Computed values

NiCo5Ir (space group I4mm) by GGA-PBEsol → volume 11.0 Å³/atom
SrLi2GeSe4 (space group I-42m) by mBEEF → volume 24.5 Å³/atom
Ti3RuZn2 (space group I4/mmm), I4/mmm order with 56% unlike pairs by PET-OMat-S (machine-learned potential) → volume 15.2 Å³/atom
ZrGa6 (space group Fm-3m) by LDA → volume 17.8 Å³/atom
TiHfS2Se2 (space group P-3m1), +0.5% (0001) biaxial strain by r²SCAN+D3(BJ) → volume 22.1 Å³/atom
Zn2Pb2SSe3 (space group P3m1) by r²SCAN → volume 28.8 Å³/atom
C6H2B2Cl2Se4 (space group P-1), -2% (001) biaxial strain by r²SCAN+D3(BJ) → volume 18.8 Å³/atom
antiperovskite SnBa3O, -3% (001) biaxial strain by WC → volume 30.2 Å³/atom [measured: unstrained SnBa3O (Pm-3m): volume = 32.34 Å³/atom (diffraction)]
C10H8N2O2Se (space group P-1) by HSE06+D3(BJ) → volume 10.5 Å³/atom
Cd2Sn4S3Se3 (space group C2/m), at 6 GPa by PET-OMAD-S (machine-learned potential) → volume 21.7 Å³/atom
InKBr3 (space group R3) by r²SCAN → volume 36.6 Å³/atom
Ni3Mo (space group Pmmm) by r²SCAN → volume 11.7 Å³/atom [measured: Ni3Mo (Pmmn): volume = 11.90 Å³/atom (diffraction)]
rock-salt indium(II) telluride by MACE-MPA-0 (machine-learned potential) → volume 31.2 Å³/atom [measured: volume = 29.22 Å³/atom (diffraction)]
AlGaZnS4 (space group I-4), +2.4% (001) biaxial strain by r²SCAN → volume 21.3 Å³/atom
BaCoCu2 (space group R-3m) by r²SCAN → volume 21.7 Å³/atom
Zr2Cd3Ga (space group Fmmm) by MACE-MPA-0 (machine-learned potential) → volume 20.3 Å³/atom
2H-silver aluminum oxide, -1.2% (11-20) biaxial strain by GGA-PBEsol → volume 10.8 Å³/atom [measured: unstrained AgAlO2 (P63/mmc): volume = 11.09 Å³/atom (diffraction)]
BiSb3S3Te3 (space group Imm2) by GGA-PBEsol → volume 26.8 Å³/atom
Ni3Al (space group Cmmm) by r²SCAN → volume 11.0 Å³/atom
bcc elemental silver, at 7.5 GPa by SCC-DFTB (tight binding) → volume 18.1 Å³/atom [measured: Ag (Fm-3m) at ambient pressure: volume = 16.87 Å³/atom (diffraction)]
HfNb2WC3 (space group R3m), at 1.5 GPa by GGA-PBEsol → volume 12.2 Å³/atom
TlNiAlF6 (space group P312) by r²SCAN → volume 15.3 Å³/atom
Sn2S3Se (space group P-1) by r²SCAN+D3(BJ) → volume 24.1 Å³/atom
cubic antiperovskite SnCa3O by GGA-PBEsol → volume 21.8 Å³/atom [measured: volume = 22.59 Å³/atom (diffraction)]
CaTe (calcium monotelluride) (space group Pm-3m), at 1.5 GPa by r²SCAN → volume 29.2 Å³/atom [measured: CaTe (Fm-3m) at ambient pressure: volume = 31.93 Å³/atom (diffraction)]
Au2TlNaI4 (space group I222) by r²SCAN → volume 38.0 Å³/atom
Hg3CdSTe3 (space group Amm2) by r²SCAN → volume 33.1 Å³/atom
LaCuO3 (space group R-3c), +0.5% biaxial strain in the (0001) plane by r²SCAN → volume 11.5 Å³/atom [measured: unstrained LaCuO3 (R-3c): volume = 11.54 Å³/atom (diffraction)]
Pb2Zn2SeTe3 (space group P-4m2) by GGA-PBEsol → volume 33.7 Å³/atom
Hf3Pb2CaO9 (space group Cmmm), at 3 GPa by PET-OMat-S (machine-learned potential) → volume 13.9 Å³/atom
bct elemental tin (space group I4/mmm) by LDA → volume 25.5 Å³/atom [measured: volume = 29.51 Å³/atom (diffraction)]
RbIn3I4 (space group Cmmm) by GGA-PBEsol → volume 41.8 Å³/atom